Computed values

SG4 predicts that TeO<sub>3</sub> (R-3c, no. 167) (uniaxial ε_[0001] = -2.4%, ε<sub>⊥</sub> = 0) has a m<sub>h</sub>* (harmonic average over directions) of 2.340 m₀, a strain energy of 6.023 meV per atom and a uniaxial tensile stress (negative in compression) of -6.399 GPa. PBEsol predicts that Ti<sub>2</sub>WGe<sub>2</sub> (titanium tungsten germanide) (P4/mbm, no. 127) has a density of states within about 0.2 eV of the Fermi energy of 0.383 states/eV per atom, a Voigt–Reuss–Hill shear modulus of 95.97 GPa, a Hill Young's modulus E<sub>H</sub> of 244.4 GPa, an elastic constant C<sub>11</sub> of 298.6 GPa, an elastic constant C<sub>12</sub> of 191.2 GPa and an elastic constant C<sub>13</sub> of 109.0 GPa. LAK gives Ti<sub>3</sub>SeTe<sub>5</sub> (P3m1, no. 156) a density of states within about 0.2 eV of the Fermi energy of 0.392 states/eV per atom. PET-OMAD-S (machine-learned potential) gives AgZn5 (F-43m) a Debye temperature from elastic wave velocities of 290.9 K. HISS gives LiAgGa<sub>2</sub>Se<sub>4</sub> (lithium silver gallium selenide) (I-4, no. 82) a calculated smallest direct gap of 2.829 eV, a m<sub>h</sub>* (harmonic average over directions) of 0.504 m₀, a Voigt–Reuss–Hill shear modulus of 21.14 GPa, a Hill Young's modulus E<sub>H</sub> of 55.50 GPa, an elastic constant C<sub>11</sub> of 68.99 GPa and an elastic constant C<sub>12</sub> of 36.64 GPa. Measurements on Li0.5Ag0.5GaSe2 (alloy, I-42d) find a band gap of 2.2 eV. HSE06 gives RbK4CuAs2 (R-3m) an effective mass of electrons of 0.21 m₀. PBEsol predicts that intermetallic Fe<sub>5</sub>Pt<sub>2</sub>PdNi<sub>2</sub> (P4/mmm, no. 123) (+2.4% (100) biaxial strain, out-of-plane dimension fixed) has a mean NN distance of 2.568 Å, a minimum distance from Fe to its nearest neighbors of 2.527 Å and a maximum distance from Fe to its first-shell neighbors of 2.697 Å. HSE06+D3 predicts that C<sub>6</sub>H<sub>3</sub>F<sub>3</sub> (C2/c, no. 15) (at 2 GPa) has a cell volume per atom of 9.7 Å^3/atom. As measured, C6H3F3 (C2/c) at ambient pressure has a volume of 11.65 Å³/atom (233 K, diffraction). PET-MAD-S 1.6+D3(BJ) (machine-learned potential) gives KAsHf<sub>2</sub>O<sub>6</sub> (Amm2, no. 38) (at 9 GPa) a cell volume per atom of 13.1 Å^3/atom. HSE06 gives FeRuZn6 (Cmcm) (+2.25% shear strain between [010] and [001]) a density of states within about 0.4 eV of the Fermi energy of 0.160 states/eV per atom and a largest local spin magnetic moment μ<sub>spin</sub> of 2.762 μB. SCAN predicts that intermetallic TiPt<sub>3</sub> (Pmmn, no. 59) has a density of states within about 0.2 eV of the Fermi energy of 0.430 states/eV per atom. r2SCAN predicts that intermetallic Mg<sub>2</sub>Au<sub>2</sub>Ga (Immm, no. 71) (biaxially strained by +3% in the (010) plane) has a lattice constant a of 4.386 Å, a lattice parameter b of 5.463 Å, a unit-cell edge length c of 8.108 Å, a density ρ of 8.756 g/cm3, a mean NN distance of 2.716 Å and a minimum distance from Mg to its nearest neighbors of 2.885 Å. EAM (force field) predicts that intermetallic Ti<sub>4</sub>FeNi<sub>3</sub> (P4/mmm, no. 123) has a bulk modulus B of 132 GPa. WC predicts that intermetallic RuCu<sub>2</sub>Al<sub>3</sub> (P-3m1, no. 164) has a density of states within about 0.2 eV of the Fermi energy of 0.308 states/eV per atom. LDA gives TiRe<sub>3</sub>S<sub>4</sub>Se<sub>4</sub> (P3m1, no. 156) a density of states within about 0.4 eV of the Fermi energy of 0.774 states/eV per atom. r2SCAN gives UV<sub>2</sub>O<sub>6</sub> (uranium vanadium oxide) (C2/m, no. 12) a magnetic moment per atom of 0.44 μB per atom. M06-SX predicts that Ta2FeZn (P4/mmm) has a calculated electronic band gap of 0.00 eV. MACE-MPA-0 (machine-learned potential) gives intermetallic IrPtAg<sub>3</sub>Al<sub>5</sub> (P4mm, no. 99) (remark: without LO-TO splitting) a maximum zone-center phonon frequency (no LO-TO splitting) of 329 cm^-1. DD-r2SCANH predicts that Cs<sub>2</sub>TeO<sub>2</sub>F<sub>4</sub> (I4/mmm, no. 139) has a calculated smallest direct gap of 8.213 eV. r2SCAN predicts that intermetallic LaZrPd<sub>6</sub> (P4/mmm, no. 123) (+0.75% [100] uniaxial strain) has a unit-cell edge length c of 8.207 Å, a density ρ of 10.42 g/cm3, a mean NN distance of 2.828 Å, a minimum distance from Zr to its nearest neighbors of 2.800 Å, a maximum distance from Zr to its first-shell neighbors of 2.905 Å and an average Poisson strain of -0.236 %. AM05 predicts that FeGaSi (iron gallium silicide) (C2/m, no. 12) has a magnetic moment per atom of 0.10 μB per atom. r2SCANh gives Au<sub>2</sub>ZnSiS<sub>3</sub>Se (Cm, no. 8) a strong-absorption onset (α = 10 μm⁻¹) of 3.047 eV, a reflectance at 589 nm of 23.53 %, an index of refraction at 589 nm of 2.884, an optical extinction coefficient at a wavelength of 589 nm of 0.002, an index of refraction at 193 nm of 2.155 and an optical extinction coefficient at a wavelength of 193 nm of 1.645. HSE06 gives CdAuF5 (P-1) (-2.25% biaxial strain in the (001) plane, other dimensions held) a calculated electronic band gap of 4.23 eV. r2SCAN+D3(BJ) gives C<sub>6</sub>H<sub>6</sub>Se<sub>6</sub> (P2<sub>1</sub>/c, no. 14) a mean first-shell distance at the Se site of 1.932 Å.